DFT (r2SCAN) predicts that TcAg₂Zn (P4/nmm) has a volume of 15.7 Å³ per atom.
r2SCAN+rVV10 predicts that CaHgSn (Pnma) has a volume of 26.1 Å³ per atom.
r2SCAN+rVV10 gives CuCF₆ (C2/m) a volume of 12.9 Å³ per atom.
r2SCAN+rVV10 gives Cu₂SeO₆ (C2/m) a volume of 12.2 Å³ per atom.
r2SCAN+rVV10 gives ZnBe4Te5 (I-4m2) a volume of 23.5 Å³ per atom.
DFT (r2SCAN) gives Rh₂InSb (Pmn2₁) a volume of 18.8 Å³ per atom.
r2SCAN+rVV10 gives ScSb₃Te₆ (P2₁/m) a volume of 32.5 Å³ per atom.
r2SCAN+U gives CsCo2O4 (I-4) a volume of 19.5 Å³ per atom.
DFT (r2SCAN) gives MgHf₃Mo (P4/mmm) a volume of 20.7 Å³ per atom.
DFT (r2SCAN) predicts that Ti₇TaC₈ (Fm3̄m) has a volume of 10.3 Å³ per atom.
r2SCAN+rVV10 predicts that Y2TiO3(O2)2 (Cmc21) has a volume of 12.2 Å³ per atom.
DFT (r2SCAN) gives Zr₃PtB₃ (Cmcm) a volume of 13.5 Å³ per atom.
r2SCAN+rVV10 predicts that Ba₃Mn₂As₂Te₂ (R3̄m) has a volume of 32.4 Å³ per atom.
r2SCAN+rVV10 gives NbCO₄ (R3̄) a volume of 14.9 Å³ per atom.
HSE06+D3 gives claudetite (As2O3) (P21/c) a volume of 15.3 Å³ per atom. When it is measured, the volume is 15.41 Å³/atom (diffraction).
DFT (r2SCAN) gives gallium antimonate (GaSbO₄) (P4̄2₁m) a volume of 10.8 Å³ per atom.
DFT (r2SCAN) predicts that NbMnAuSnSi (Cmc2₁) has a volume of 18.2 Å³ per atom.
DFT (r2SCAN) gives LuZrO3F (Pc) a volume of 12.0 Å³ per atom.
DFT (r2SCAN) gives BaNi₂Cu₂Au₂ZnSn₂ (Immm) a volume of 19.0 Å³ per atom.
r2SCAN+rVV10 gives AuSbO₂ (Cc) a volume of 14.1 Å³ per atom.
DFT (r2SCAN) gives LaAl₃N₄ (I4̄2m) a volume of 12.5 Å³ per atom.
r2SCAN+U predicts that Cs₃₁Ti₈O₃₁ (P1) has a volume of 25.9 Å³ per atom.
DFT (r2SCAN) predicts that AuGaZrO4 (P31m) has a volume of 12.6 Å³ per atom.
DFT (r2SCAN) gives RbAgSnBi₂ (P3̄m1) a volume of 35.7 Å³ per atom.